{"formula": "monoclinic AlSc3O6", "sg": "Cm, no. 8", "case": "uniaxial strain ε = +0.8% along [010]", "xc": "GGA-PBE", "unit-cell parameter a [Å]": 11.41, "cell parameter along the b axis [Å]": 3.133, "length of lattice vector c [Å]": 6.758, "density [g/cm3]": 3.686, "average nearest-neighbor distance ⟨dNN⟩ [Å]": 1.977, "minimum first-shell coordination distance d_min of O [Å]": 1.846}
{"formula": "Ge2ZrHfO6", "sg": "Pmm2", "xc": "GGA-PBEsol", "unit-cell parameter a [Å]": 3.992, "cell parameter along the b axis [Å]": 7.986, "length of lattice vector c [Å]": 4.291, "density [g/cm3]": 6.203, "average nearest-neighbor distance ⟨dNN⟩ [Å]": 2.045}
{"formula": "monoclinic ordered W0.5Mo0.5SSe", "sg": "Pm, no. 6", "case": "+2% isotropic strain within the (001) plane", "xc": "PBE+D3(BJ)", "unit-cell parameter a [Å]": 5.673, "cell parameter along the b axis [Å]": 3.278, "length of lattice vector c [Å]": 12.40, "density [g/cm3]": 7.230, "average nearest-neighbor distance ⟨dNN⟩ [Å]": 2.459, "minimum first-shell coordination distance d_min of S [Å]": 2.417}
{"formula": "monoclinic Al2ZnNi2Fe", "sg": "Pm, no. 6", "xc": "GGA-PBE", "unit-cell parameter a [Å]": 6.357, "cell parameter along the b axis [Å]": 2.940, "length of lattice vector c [Å]": 8.095, "density [g/cm3]": 6.742, "average nearest-neighbor distance ⟨dNN⟩ [Å]": 2.473, "∠(a, c) of the conventional cell [deg]": 107.7}
{"formula": "Al4AsP3", "sg": "P-43m", "xc": "GGA-PBEsol", "unit-cell parameter a [Å]": 5.522, "density [g/cm3]": 2.719, "average nearest-neighbor distance ⟨dNN⟩ [Å]": 2.385}
{"formula": "monoclinic Fe2Sr2As3", "sg": "C2/m, no. 12", "xc": "GGA-PBE", "unit-cell parameter a [Å]": 16.11, "cell parameter along the b axis [Å]": 4.105, "length of lattice vector c [Å]": 11.78, "∠(a, c) of the conventional cell [deg]": 124.0}
{"formula": "trigonal ordered InTe0.25Se0.25S0.5", "sg": "P3m1, no. 156", "case": "+3% isotropic strain within the (0001) plane", "xc": "PBE+D3(BJ)", "unit-cell parameter a [Å]": 4.154, "length of lattice vector c [Å]": 32.34, "density [g/cm3]": 5.015, "average nearest-neighbor distance ⟨dNN⟩ [Å]": 2.675, "minimum first-shell coordination distance d_min of In [Å]": 2.595, "maximum first-shell bond length around indium [Å]": 2.822}
{"formula": "rhombohedral FeCdOS", "sg": "R3m, no. 160", "case": "uniaxial strain ε = -0.5% along [0001]", "xc": "GGA-PBEsol", "unit-cell parameter a [Å]": 3.290, "length of lattice vector c [Å]": 17.83, "density [g/cm3]": 6.446, "average nearest-neighbor distance ⟨dNN⟩ [Å]": 2.301, "minimum first-shell coordination distance d_min of Fe [Å]": 2.239, "maximum first-shell bond length around iron [Å]": 2.367}
{"formula": "rhombohedral Mn4SrO8", "sg": "R-3m, no. 166", "xc": "PBE+U", "unit-cell parameter a [Å]": 5.988, "length of lattice vector c [Å]": 18.08}
{"formula": "hexagonal Ni3VTmB", "sg": "P6/mmm, no. 191", "xc": "GGA-PBE", "unit-cell parameter a [Å]": 5.003, "length of lattice vector c [Å]": 7.034}
{"formula": "hcp metallic lead", "measured": "a = 3.48, c = 5.59 Å (diffraction); Pb (Fm-3m): density = 11370 kg/m³ (approximate)", "xc": "GGA-PBEsol", "unit-cell parameter a [Å]": 3.440, "length of lattice vector c [Å]": 5.835, "density [g/cm3]": 11.51, "average nearest-neighbor distance ⟨dNN⟩ [Å]": 3.440}
{"formula": "orthorhombic Gd3LaO4Cl4", "sg": "Amm2, no. 38", "xc": "PBE+U", "unit-cell parameter a [Å]": 4.013, "cell parameter along the b axis [Å]": 8.024, "length of lattice vector c [Å]": 13.72}
{"formula": "tetragonal MgSnS2", "sg": "P4mm, no. 99", "xc": "rev-vdW-DF2", "unit-cell parameter a [Å]": 4.908, "length of lattice vector c [Å]": 4.054, "density [g/cm3]": 3.522, "average nearest-neighbor distance ⟨dNN⟩ [Å]": 2.552}
{"formula": "ScSbSe2Te", "case": "isolated sheet", "xc": "GGA-PBEsol", "unit-cell parameter a [Å]": 3.984, "average nearest-neighbor distance ⟨dNN⟩ [Å]": 2.790, "distance between the outermost atomic planes [Å]": 6.711}
{"formula": "monoclinic SnSi5Ge6", "sg": "Cm, no. 8", "case": "uniaxial strain ε = +2.4% along [100]", "xc": "GGA-PBE", "unit-cell parameter a [Å]": 13.69, "cell parameter along the b axis [Å]": 4.024, "length of lattice vector c [Å]": 11.41, "density [g/cm3]": 4.075, "average nearest-neighbor distance ⟨dNN⟩ [Å]": 2.455, "minimum first-shell coordination distance d_min of Sn [Å]": 2.602}
{"formula": "trigonal SnInAg2", "sg": "P3m1, no. 156", "case": "-1.6% isotropic strain within the (0001) plane", "xc": "GGA-PBEsol", "unit-cell parameter a [Å]": 3.093, "length of lattice vector c [Å]": 19.87, "density [g/cm3]": 9.065, "average nearest-neighbor distance ⟨dNN⟩ [Å]": 2.942, "minimum first-shell coordination distance d_min of Sn [Å]": 2.991, "maximum first-shell bond length around tin [Å]": 3.492}
{"formula": "orthorhombic Ga4As3Bi", "sg": "Pmm2, no. 25", "case": "external pressure of 4 GPa", "xc": "GGA-PBEsol", "unit-cell parameter a [Å]": 4.033, "cell parameter along the b axis [Å]": 8.086, "length of lattice vector c [Å]": 5.716, "density [g/cm3]": 6.348, "average nearest-neighbor distance ⟨dNN⟩ [Å]": 2.442, "minimum first-shell coordination distance d_min of As [Å]": 2.399}
{"formula": "LuInTa2O8", "sg": "P2", "case": "-1.5% biaxial strain in the (001) plane", "xc": "r²SCAN", "unit-cell parameter a [Å]": 4.856, "cell parameter along the b axis [Å]": 5.679, "length of lattice vector c [Å]": 5.251, "density [g/cm3]": 8.948, "average nearest-neighbor distance ⟨dNN⟩ [Å]": 1.958, "minimum first-shell coordination distance d_min of O [Å]": 1.876}
{"formula": "bulk Janus 3R-MoSSe", "case": "-3% isotropic strain within the (0001) plane", "xc": "PBE+D3(BJ)", "unit-cell parameter a [Å]": 3.120, "length of lattice vector c [Å]": 18.73, "density [g/cm3]": 6.531, "average nearest-neighbor distance ⟨dNN⟩ [Å]": 2.425, "minimum first-shell coordination distance d_min of Mo [Å]": 2.383, "maximum first-shell bond length around molybdenum [Å]": 2.509}
{"formula": "Hf4Ni7Ge6", "sg": "Im-3m", "xc": "GGA-PBE", "unit-cell parameter a [Å]": 7.900}
{"formula": "monoclinic SnSi11", "sg": "Cm, no. 8", "case": "uniaxial strain ε = -1.5% along [001]", "xc": "GGA-PBE", "unit-cell parameter a [Å]": 17.21, "cell parameter along the b axis [Å]": 3.936, "length of lattice vector c [Å]": 7.757, "density [g/cm3]": 2.774, "average nearest-neighbor distance ⟨dNN⟩ [Å]": 2.369, "minimum first-shell coordination distance d_min of Si [Å]": 2.337}
{"formula": "ferroelectric lithium tantalate", "sg": "R3c, no. 161", "measured": "a = 5.153, c = 13.755 Å (rhombohedral), density = 7.454 g/cm³ (R3c)", "xc": "GGA-PBE", "unit-cell parameter a [Å]": 5.192, "length of lattice vector c [Å]": 13.92, "density [g/cm3]": 7.232, "average nearest-neighbor distance ⟨dNN⟩ [Å]": 1.952, "minimum first-shell coordination distance d_min of Ta [Å]": 1.923, "maximum first-shell bond length around tantalum [Å]": 2.091}
{"formula": "monoclinic Al3Rh2Ir", "sg": "C2/m, no. 12", "case": "-3.6% isotropic strain within the (001) plane", "xc": "GGA-PBEsol", "unit-cell parameter a [Å]": 8.130, "cell parameter along the b axis [Å]": 5.736, "length of lattice vector c [Å]": 6.806, "density [g/cm3]": 10.51, "average nearest-neighbor distance ⟨dNN⟩ [Å]": 2.487, "minimum first-shell coordination distance d_min of Rh [Å]": 2.487}
{"formula": "rhombohedral AgCo3Nb2", "sg": "R-3m, no. 166", "case": "uniaxial strain ε = -0.5% along [1-100]", "xc": "GGA-PBE", "unit-cell parameter a [Å]": 4.838, "length of lattice vector c [Å]": 12.61, "density [g/cm3]": 9.139, "average nearest-neighbor distance ⟨dNN⟩ [Å]": 2.568, "minimum first-shell coordination distance d_min of Nb [Å]": 2.815, "maximum first-shell bond length around niobium [Å]": 3.096}
{"formula": "orthorhombic NiPtMo", "sg": "Imm2, no. 44", "case": "uniaxial strain ε = -1% along [001]", "xc": "GGA-PBEsol", "unit-cell parameter a [Å]": 2.696, "cell parameter along the b axis [Å]": 3.780, "length of lattice vector c [Å]": 7.902, "density [g/cm3]": 14.42, "average nearest-neighbor distance ⟨dNN⟩ [Å]": 2.605, "minimum first-shell coordination distance d_min of Pt [Å]": 2.597}
{"formula": "cubic CdAuMg2", "sg": "Fm-3m, no. 225", "xc": "GGA-PBEsol", "unit-cell parameter a [Å]": 6.661, "density [g/cm3]": 8.045, "average nearest-neighbor distance ⟨dNN⟩ [Å]": 2.884}
{"formula": "monoclinic Cu2Pd5", "sg": "C2/m, no. 12", "xc": "GGA-PBE", "unit-cell parameter a [Å]": 11.76, "cell parameter along the b axis [Å]": 2.761, "length of lattice vector c [Å]": 6.703, "density [g/cm3]": 10.81, "average nearest-neighbor distance ⟨dNN⟩ [Å]": 2.673, "∠(a, c) of the conventional cell [deg]": 111.5}
{"formula": "Hf2GeSiO8", "sg": "I-4", "xc": "GGA-PBEsol", "unit-cell parameter a [Å]": 4.789, "length of lattice vector c [Å]": 10.44, "density [g/cm3]": 8.122, "average nearest-neighbor distance ⟨dNN⟩ [Å]": 1.787}
{"formula": "tetragonal ordered Sc0.6Ga0.4N", "sg": "I4/mmm, no. 139", "case": "-2.4% isotropic strain within the (001) plane", "xc": "GGA-PBE", "unit-cell parameter a [Å]": 3.065, "length of lattice vector c [Å]": 22.59, "density [g/cm3]": 5.388, "average nearest-neighbor distance ⟨dNN⟩ [Å]": 2.168, "minimum first-shell coordination distance d_min of Sc [Å]": 2.168, "maximum first-shell bond length around scandium [Å]": 2.334}
{"formula": "monoclinic Sn5Cu6", "case": "-3% isotropic strain within the (001) plane", "measured": "Sn5Cu6 (C2/c): a = 11.022, b = 7.282, c = 9.827 Å (on the paper's own axes); unstrained Sn5Cu6 (η, P63/mmc): density = 8.28 g/cm³ (298 K)", "xc": "r²SCAN", "unit-cell parameter a [Å]": 10.67, "cell parameter along the b axis [Å]": 7.063, "length of lattice vector c [Å]": 10.12, "density [g/cm3]": 8.578, "average nearest-neighbor distance ⟨dNN⟩ [Å]": 2.553, "minimum first-shell coordination distance d_min of Cu [Å]": 2.468}
{"formula": "orthorhombic NiHfSi2", "sg": "Pmn2_1, no. 31", "case": "uniaxial strain ε = +1.5% along [100]", "xc": "GGA-PBE", "unit-cell parameter a [Å]": 3.924, "cell parameter along the b axis [Å]": 5.645, "length of lattice vector c [Å]": 5.157, "density [g/cm3]": 8.529, "average nearest-neighbor distance ⟨dNN⟩ [Å]": 2.471, "minimum first-shell coordination distance d_min of Ni [Å]": 2.386}
{"formula": "trigonal ReWS3Te", "sg": "P3m1, no. 156", "xc": "PBE+D3(BJ)", "unit-cell parameter a [Å]": 3.286, "length of lattice vector c [Å]": 12.21, "density [g/cm3]": 8.636, "average nearest-neighbor distance ⟨dNN⟩ [Å]": 2.453}